Q: What does r²SCAN+D3(BJ)-ATM give for substitutional bismuth on the sulfur site in CuCNS (P63mc, no. 186) (1 out of 8) (remark: doubtful)?
A: The total spin magnetic moment of the cell is 0.113 μ_B and the highest spin magnetic moment among all atomic sites is 0.013 μ_B.

Task: estimate the HSE06 result for La3Ni2Ge2 (Immm).
Answer: D(E) averaged from about 0.2 eV below to about 0.2 eV above E_F 0.597 states/eV per atom

Task: estimate the r2SCAN result for the (100) surface of SrCo2PAs (I4mm) (7.6 Å film).
Answer: D(E) averaged from about 0.2 eV below to about 0.2 eV above E_F 0.459 states/eV per atom and highest spin magnetic moment among all atomic sites 0.809 μ_B

Q: What does r2SCAN give for the (100) facet of KAuCl2 (C2/m, no. 12) (16.3 Å thick film)?
A: The VBM depth below vacuum is 6.72 eV.

Task: estimate the r2SCAN result for substitutional rhenium on the magnesium site (site 1 of 2) in magnesium orthosilicate (Mg2SiO4) (P-3m1, no. 164) (1 out of 8).
Answer: total spin magnetic moment of the cell 0.999 μ_B and highest spin magnetic moment among all atomic sites 0.939 μ_B

Q: What does optB88-vdW give for the (100) facet of germanium selenide (GeSe) (Imm2, no. 44) (11.3 Å thick film)?
A: The electron affinity is 4.45 eV.
Experimentally, GeSe (Pnma) has an electron affinity of 4.27 eV (ionisation energy less the band gap).

Task: estimate the PBEsol+DMFT result for Mg2RhSi (P63/mmc, no. 194).
Answer: calculated band-gap energy 0.00 eV

Q: What does r2SCAN give for a neutral Zn-on-Hg antisite (site 1 of 3) in CdHg4Zn3Te8 (Cmm2) (32-atom cell, from the pure elements)?
A: The formation energy is -0.68 eV.

Task: estimate the r2SCAN result for Zn substituting for Al (13-fold site) in Zr5Al4 (P63/mcm) (1 in 16).
Answer: D(E) averaged from about 0.4 eV below to about 0.4 eV above E_F 0.786 states/eV per atom

Q: What does HSE06 give for the (010) surface of ZnAl3 (C2/m) (7.0 Å film)?
A: The calculated band-gap energy is 0.00 eV.

Q: What does HSE06 give for Cu6SbAsSe8 (Amm2, no. 38)?
A: The calculated band-gap energy is 0.00 eV.

Q: What does GFN1-xTB (tight binding) give for substitutional nitrogen on the sulfur site (site 2 of 3) in NbW3S3Se5 (Pm, no. 6) (1 out of 6)?
A: The D(E) averaged from about 0.4 eV below to about 0.4 eV above E_F is 0.438 states/eV per atom.

Task: estimate the PBEsol result for NbCo3 (Pmmn, no. 59).
Answer: lattice parameter along the a axis 4.077 Å, unit cell dimension b 5.104 Å, c 4.501 Å, crystal density 9.563 g/cm^3, average nearest-neighbor distance 2.480 Å and minimum distance between any two atoms 2.454 Å

Task: estimate the r²SCAN+D3(BJ) result for orthorhombic silicon diselenide (Ibam, no. 72).
Answer: lattice parameter along the a axis 5.949 Å, unit cell dimension b 9.660 Å, c 5.840 Å, crystal density 3.682 g/cm^3, average nearest-neighbor distance 2.281 Å and mean nearest-neighbour (NN) distance of selenium for a coordination number of 2 2.281 Å
Experimentally, it has a = 5.76, b = 6.03, c = 9.76 Å (diffraction, on the paper's own axes) and a density of 3.65 g/cm³.

Task: estimate the PBEsol result for MgCu2SiSe3Te (Cm, no. 8).
Answer: lowest optical phonon frequency at Γ (imaginary shown as negative) 48.04 cm-1

Q: What does r2SCAN give for the (11-20) facet of V4AuCuC2 (P-6m2, no. 187) (4.3 Å thick film)?
A: The workfunction is 4.27 eV.

Task: estimate the LDA result for substitutional titanium on the indium site in InGaAlSb3 (P2, no. 3) (1 out of 4) (remark: doubtful: it includes the strain energy of another functional's geometry).
Answer: ΔE_sub 1.13 eV

Task: estimate the HSE06 result for the (010) facet of RbCo3O6 (C2/m, no. 12) (16.8 Å thick film) (remark: doubtful).
Answer: workfunction 5.66 eV

Task: estimate the PBEsol result for the (110) facet of WRhPt (Imm2, no. 44) (8.9 Å thick film).
Answer: γ_surf 2.63 J/m^2

Q: What does r2SCAN give for a neutral missing oxygen atom (next to 2 Cr and 4 Mg) in Mg6VCrO8 (P4/mmm, no. 123) (32-atom supercell)?
A: The D(E) averaged from about 0.4 eV below to about 0.4 eV above E_F is 0.046 states/eV per atom, the spin polarization around the Fermi energy is 96.45 %, the total spin magnetic moment of the cell is 2 μ_B and the highest spin magnetic moment among all atomic sites is 3.335 μ_B.

Q: What does HSE06 give for ZnSn4 (Ccce, no. 68) (remark: doubtful)?
A: The D(E) averaged from about 0.2 eV below to about 0.2 eV above E_F is 0.352 states/eV per atom.

Q: What does r²SCAN+SOC give for TaW2MoN4 (P-6m2) (remark: doubtful: it includes the strain energy of another functional's geometry)?
A: The E_f is -0.54 eV per atom.

Q: What does HSE06 give for substitutional tellurium on the antimony site in Ga4NAs2Sb (I-4, no. 82) (1 out of 4)?
A: The calculated largest spacing between adjacent energy levels near the Fermi level is 0.265 eV and the calculated HOMO-LUMO gap is 0.000 eV.

Task: estimate the PET-MAD-S 1.6 (machine-learned potential) result for CsPbI2Cl (Pmn21, no. 31).
Answer: average volume per atom 42.0 Å3/atom